Calculated properties

Ag3Cu3Sn2 (Pmmm) / WC / theoretical energy gap 0.00 eV
IrAsF6 (R-3) / DFT-PBEsol / Debye temperature from elastic constants 267.6 K
C20H8N2S4 (P21), at 4.5 GPa / HSE06+D3(BJ) / cell volume per atom 9.8 Å³/atom; vs experimental value: C20H8N2S4 (P21) at ambient pressure: volume 12.16 Å³/atom (298 K, diffraction)
SiH3BrClF (Pnma) / r2SCAN+D3(BJ) (remark: doubtful) / reciprocal of the direction-averaged inverse hole effective mass 3.591 m_0